Computed values

[GGA-PBEsol] monoclinic AlScY6N8 (space group No. 12), ε_biax = -1% in the (001) plane: volume = 13.0 Å³ per atom
[GGA-PBEsol] hexagonal Rh2Th (space group No. 194), P = 4.5 GPa: volume = 17.9 Å³ per atom [experiment: Rh2Th (P63/mmc) at ambient pressure: volume 18.09 Å³/atom (diffraction)]
[PET-MAD-S 1.6+D3(BJ) (machine-learned potential)] tetragonal TiHfPbCaO6 (space group No. 82), ε_biax = -1% in the (110) plane: volume = 12.2 Å³ per atom
[SevenNet-l3i5 (machine-learned potential)] HfZrVN3 (space group P3m1): volume = 10.9 Å³ per atom
[GGA-PBEsol] rock salt lead(II) selenide: volume = 28.4 Å³ per atom [experiment: volume 28.67 Å³/atom (298 K, diffraction)]
[MACE-MPA-0 (machine-learned potential)] tetragonal TlZnScC2 (space group No. 115), P = 10 GPa: volume = 14.8 Å³ per atom
[GGA-PBE] cubic hafnium oxysulfide (space group No. 216): volume = 15.8 Å³ per atom
[GGA-PBEsol] monoclinic TaTiC2 (space group No. 10), uniaxially strained by -1.5% along [001]: volume = 10.4 Å³ per atom
[rigid-ion Morse (force field)] trigonal ordered Mg0.5Zn0.5O (space group No. 156): volume = 11.8 Å³ per atom
[PBE+U] Sr4Mn3F14 (space group P-62m): volume = 14.5 Å³ per atom
[GGA-PBEsol] rhombohedral SnTiCa2O6 (space group No. 160): volume = 12.4 Å³ per atom
[PET-OMat-S+D3(BJ) (machine-learned potential)] orthorhombic ruthenium disulphide (space group No. 58): volume = 15.0 Å³ per atom [experiment: RuS2 (Pa-3): volume 14.72 Å³/atom (diffraction)]